Computed values

We ran vdW-DF3-opt1 on L12 ZrAl3 [Pm-3m] (at 3 GPa) (remark: without LO-TO splitting) and found that its highest Γ-point phonon frequency is 339 cm^-1.
When Pt3RhHf2 [P4mm] (same cell size and shape as Hf2RhAu3) is calculated with r²SCAN+rVV10, the density of states within about 0.2 eV of the Fermi energy is 0.883 states/eV per atom.
We ran r²SCAN+rVV10 on TiSn2Se6 [C2/m] (-3% biaxial strain in the (001) plane) (remark: without LO-TO splitting) and found that its highest Γ-point phonon frequency is 278 cm^-1.
When TiW2C3 [Cm] is calculated with r2SCAN, the mean Ti-site bond distance (CN = 6) is 2.220 Å.
When NiAs-type NbS [P6_3/mmc] (ε_[1-100] = +1%, uniaxial) is calculated with HSE06, the density of states within about 0.2 eV of the Fermi energy is 0.546 states/eV per atom, the Fermi velocity averaged over the Fermi surface is 6.588 10⁵ m/s, the strain energy per atom is 0.977 meV per atom and the uniaxial stress σ (positive in tension) is 2.056 GPa.
When BaSe3 [Pc] is calculated with r2SCAN (remark: doubtful: it relaxed to a cell whose proportions differ from the given one's by over 8%), the shear sound speed (polycrystalline) is 1.181 km/s and the θD from elastic constants is 124.3 K.
When Li2ScSb [P4/mmm] is calculated with PBEsol, the direction-averaged resistivity scaling figure of merit (ρ0λ) is 26.23 10⁻¹⁶ Ω m², the ρλ figure of merit for basal-plane transport is 20.84 10⁻¹⁶ Ω m², the product of resistivity and electron mean free path along the c direction is 54.36 10⁻¹⁶ Ω m², the polycrystalline Poisson's ratio ν (Hill average) is 0.175, the longitudinal acoustic velocity (polycrystalline average) is 5.033 km/s and the shear sound speed (polycrystalline) is 3.159 km/s.
When ordered AlP0.5Sb0.5 [Pmc2_1] (external pressure of 6 GPa) is calculated with HLE17, the computed energy gap is 1.63 eV.
When CaAuCu [Imm2] is calculated with PET-OMAD-S (machine-learned potential), the arithmetic mean of the Voigt and Reuss shear moduli is 25.30 GPa, the isotropic Young's modulus in the Voigt–Reuss–Hill (VRH) scheme is 68.05 GPa, the polycrystalline Poisson's ratio ν (Hill average) is 0.345, the longitudinal acoustic velocity (polycrystalline average) is 3.550 km/s, the shear sound speed (polycrystalline) is 1.726 km/s and the θD from elastic constants is 214.2 K.
We ran LDA on 1T-SnSe2 (strained +4.5% in shear between [11-20] and [1-100]) and found that its strain energy per atom is 5.991 meV per atom and its shearing stress is 1.734 GPa.
When GaIn3As4 [P-3m1] is calculated with r2SCAN, the atomic volume is 22.2 Å3/atom.
We ran HSE06 on CuPd2Sn [Fm-3m] and found that its wavenumber of the lowest-lying optical phonon at the Brillouin zone centre (negative if imaginary) is 124.4 cm^-1.
We ran HISS on CaAuRuSi2 [I-4m2] and found that its wavenumber of the lowest-lying optical phonon at the Brillouin zone centre (negative if imaginary) is 124.1 cm^-1.
We ran PBEsol on AlNiCoNb [F-43m] (external pressure of 6 GPa) and found that its density of states within about 0.2 eV of the Fermi energy is 1.012 states/eV per atom, its Fermi velocity averaged over the Fermi surface is 2.089 10⁵ m/s, its spin polarisation near the Fermi level is -18.36 % and its maximum spin magnetic moment on a single atom is 0.424 μ_B.
When VZr3C4 [Cmmm] is calculated with r2SCAN, the atomic volume is 12.0 Å3/atom.
When BaTe3 [P-421m] is calculated with PBEsol, the density is 6.543 g cm⁻³, the average nearest-neighbor distance is 3.089 Å, the cell parameter a is 7.876 Å, the c-axis lattice parameter is 4.257 Å and the mean nearest-neighbour (NN) distance of barium for a coordination number of 14 is 3.767 Å. Experiment gives it a = 7.915, c = 4.43 Å.
When L12 TiIr3 [Pm-3m] (at 5 GPa) is calculated with r²SCAN+rVV10, the density of states within about 0.2 eV of the Fermi energy is 0.629 states/eV per atom and the Fermi velocity averaged over the Fermi surface is 5.001 10⁵ m/s.
We ran PBEsol on Rb2SeF6 [Fm-3m] and found that its wavenumber of the lowest-lying optical phonon at the Brillouin zone centre (negative if imaginary) is 45.66 cm^-1.
We ran r2SCAN on Sn4CdS3Se2 [I4mm] and found that its wavenumber of the lowest-lying optical phonon at the Brillouin zone centre (negative if imaginary) is -113.4 cm^-1.
When MoTi4C5 [I4/m] is calculated with PBEsol, the ρ(300 K) is 28.0 micro-ohm cm.
We ran vdW-DF3-opt2 on GaNaGeSe4 [I-4] and found that its average electron effective mass is 0.30 m_0.
We ran r2SCAN on SnY2CaO6 [R3] and found that its average electron effective mass is 0.49 m_0.
When HfRb2ClBr5 [I4mm] is calculated with PBEsol (remark: without LO-TO splitting), the highest Γ-point phonon frequency is 291 cm^-1.
When InIrZrMg [F-43m] (under uniaxial strain of +3% in the [110] direction, other dimensions fixed) is calculated with PBEsol, the strain energy per atom is 11.19 meV per atom and the uniaxial stress σ (positive in tension) is 6.503 GPa.
We ran PBEsol on Ir2MoTi3 [Cmmm] (+1% (001) biaxial strain) and found that its wavenumber of the lowest-lying optical phonon at the Brillouin zone centre (negative if imaginary) is 110.9 cm^-1.
We ran PBEsol+DMFT on ordered Hf0.75Ti0.25C [Cmmm] and found that its highest long-lived on-site d-electron moment in the paramagnetic (PM) phase is 0.000 μ_B, its instantaneous d-shell moment (maximum over sites) is 1.469 μ_B and its m*/m_band is 1.013.
We ran r2SCAN on Cd2Zn5Se7 [R3m] and found that its direction-averaged hole mass mh (harmonic mean) is 0.399 m_0.
We ran LDA on Ga3In2AsSb4 [R3m] and found that its computed energy gap is 0.00 eV.
When ZrAl2PbO6 [P-3m1] is calculated with r²SCAN+rVV10, the computed energy gap is 0.95 eV.
When EuAg3Ga [I4mm] is calculated with HSE06 (remark: doubtful: it relaxed to a cell whose proportions differ from the given one's by over 8%; without LO-TO splitting), the highest Γ-point phonon frequency is 175 cm^-1.
When AgLiAu6 [Cmmm] (ε_[010] = +1.5%, uniaxial) is calculated with MACE-MPA-0 (machine-learned potential), the strain energy per atom is 0.564 meV per atom and the uniaxial stress σ (positive in tension) is 0.700 GPa.
When orthorhombic AlYO3 is calculated with r²SCAN+D3(BJ) (remark: without LO-TO splitting), the highest Γ-point phonon frequency is 748 cm^-1.